Simulation summary

1. ordered Zn0.8Hg0.2O [I4/m]: mBEEF cell volume per atom 10.9 Å³/atom
2. Ta-Mo compound TaMo6 [R-3m], -2% biaxial strain parallel to (0001): DFT (PBEsol) cell volume per atom 15.3 Å³/atom
3. Hf2SnSTeSe4 [P1]: r2SCAN+D3(BJ) (remark: doubtful: it relaxed to a cell whose proportions differ from the given one's by over 8%) cell volume per atom 26.8 Å³/atom
4. RhCuAl2 [P63mc]: DFT-LDA cell volume per atom 13.9 Å³/atom
5. Al-Cu compound AlCu [P6/mmm], under uniaxial strain of +1.2% in the [1-100] direction: EAM (force field) cell volume per atom 14.9 Å³/atom [experiment: unstrained AlCu (C2/m): volume = 14.03 Å³/atom (diffraction)]
6. cesium gold bromide Cs3Au2Br [P4/mmm]: rev-vdW-DF2 cell volume per atom 39.7 Å³/atom
7. Rb-K-Au-Bi compound Rb2KAu3Bi2 [R-3m], 2 GPa: DFT-LDA cell volume per atom 28.2 Å³/atom
8. TaS (tantalum monosulfide) [I41md]: HSE06 hybrid DFT cell volume per atom 15.1 Å³/atom